| formula | space group | system | method | remark | result | measured |
|---|---|---|---|---|---|---|
| Pt2GeSi(010) surface | Pmc21, orthorhombic | 18.1 Å film | DFT (PBEsol) | - | work function Φ 4.69 eV | - |
| HfCd | P4/nmm, tetragonal | - | WC | doubtful | average band velocity magnitude at E_F 4.519 10⁵ m/s | - |
| Lu6AlGaO12 | R-3, rhombohedral | - | DFT-LDA | - | computed band gap E_g 4.04 eV | - |
| SrLaGe4(11-20) surface | P6/mmm, hexagonal | 6.6 Å film | DFT-LDA | - | N(E) within ~0.2 eV of E_F 0.495 states/eV per atom | - |
| rock-salt PbSe | Fm-3m | - | B3PW91 | - | computed band gap E_g 1.28 eV | band gap = 0.27 eV (powder, diffuse reflectance) |
| W5Re2(110) surface | C2/m, monoclinic | 12.9 Å film | DFT (PBE) | doubtful: it includes the strain energy of another functional's geometry | surface energy 3.33 J/m^2 | - |
| rock-salt SnSe | Fm-3m | (110) surface, 8.4 Å film | SCAN | - | valence band maximum below the vacuum level 4.69 eV | SnSe (orthorhombic (GeS-type, Pnma)): ionisation energy = 4.92 eV ((100) face, XPS secondary cut-off) |
| Ta2VC3(010) surface | Immm, orthorhombic | 8.7 Å film | DFT (PBE) | - | work function Φ 3.71 eV | - |